Simulation summary

Q: What does SG4 give for Sn$_3$Ge$_3$S$_2$Se$_2$Te$_2$ in Pmn2$_1$ (2 + 2 superlattice) (remark: doubtful: it relaxed to a cell whose proportions differ from the given one's by over 8%)?
A: The volume is 24.3 Å³/atom.

Task: estimate the PBEsol result for Ni$_3$Pd$_4$Mn in I4/mmm.
Answer: calculated band gap 0.00 eV

Q: What does GAM give for ordered NbAl$_{0.5}$Ga$_{0.5}$ in I$\bar{4}$m2 (1 + 1 superlattice) (remark: doubtful: it includes the strain energy of another functional's geometry)?
A: The formation energy is -0.34 eV/atom.

Task: estimate the r2SCAN result for rutile-type ZrO$_2$ in P4$_2$/mnm.
Answer: volume 12.9 Å³/atom
When ZrO2 (P21/c) is measured, the volume is 11.73 Å³/atom (298 K, diffraction).

Task: estimate the EAM (force field) result for AlNiMg$_2$ in P6$_3$/mmc.
Answer: shear modulus (Hill average) 16.08 GPa, Young's modulus (Hill average) 44.68 GPa, elastic constant C11 92.70 GPa, elastic constant C12 75.20 GPa, elastic constant C13 50.21 GPa and elastic constant C33 80.02 GPa

Q: What does PBEsol give for PbPdY$_2$ in P2$_1$/m?
A: The formation energy is -0.74 eV/atom.

Task: estimate the EV93 result for ordered RuSi$_{0.5}$Ge$_{0.5}$ in Fm$\bar{3}$m (1 + 1 superlattice).
Answer: density of states within about 0.4 eV of the Fermi level 0.179 states/eV per atom

Q: What does HSEsol give for a sheet of SiP (two layers, parallel, P over P)?
A: The electron affinity is 4.42 eV.

Task: estimate the MACE-MPA-0+D3(BJ) (machine-learned potential) result for ordered Sr$_{0.5}$Ca$_{0.5}$O in P$\bar{3}$m1 (3 + 3 superlattice).
Answer: formation energy -3.09 eV/atom

Task: estimate the WC result for InAu2Sb in Amm2 (remark: doubtful: it includes the strain energy of another functional's geometry).
Answer: formation energy -0.15 eV/atom

Task: estimate the PBEsol result for BaSi$_2$ in P6/mmm.
Answer: elastic constant C33 98.85 GPa, elastic constant C44 49.55 GPa, Poisson's ratio (Hill average) 0.282, longitudinal speed of sound in a polycrystal 4.639 km/s, transverse speed of sound in a polycrystal 2.557 km/s and elastic Debye temperature 292.8 K
In experiments on BaSi2 (Pnma), the longitudinal speed of sound is 4.1 km/s (measured sound velocity) and the Debye temperature is 260 K.

Q: What does PBEsol give for SnAlTa$_3$Zr in Aem2 (1 + 1 superlattice)?
A: The volume is 18.7 Å³/atom.